Simulation summary

DFT-HSE06 predicts that AlN in Pmn2₁ has a computed band gap of 5.3 eV. As measured, AlN (phase not stated) has a band gap of 6.2 eV (extrapolated to 0 K, Varshni fit).

r2SCAN+rVV10 predicts that AlZr4Se8 in F-43m has a computed band gap of 0.0 eV.

DFT-HSE06 gives TaLi₃O₄ in P2/c a computed band gap of 6.1 eV. In the lab, TaLi3O4 (alloy, Fm-3m) shows a band gap of 4.65 eV.

DFT-HSE06 gives K₂Hf₃O₈ in P2₁/m a computed band gap of 5.0 eV.

DFT-HSE06 predicts that ZrBiO₄ in P-1 has a computed band gap of 2.3 eV.

DFT-r2SCAN gives WFeSi in F-43m a computed band gap of 0.2 eV.

DD-r2SCANH with spin-orbit coupling gives CsRbMgGeTe4 in C2 a computed band gap of 2.4 eV.

r2SCAN+rVV10 predicts that NdOF in Pnma (remark: 4f levels left out) has a computed band gap of 5.4 eV.

DFT-HSE06 predicts that PdBeO₃ in R-3c has a computed band gap of 1.6 eV.

DFT-HSE06 gives Sn₅AlK in P3₁21 a computed band gap of 0.9 eV.

DFT-HSE06 gives In₂AgNaSe₄ in P2/m a computed band gap of 0.5 eV.

DFT-r2SCAN predicts that YHf2N2 in R-3m has a computed band gap of 0.0 eV.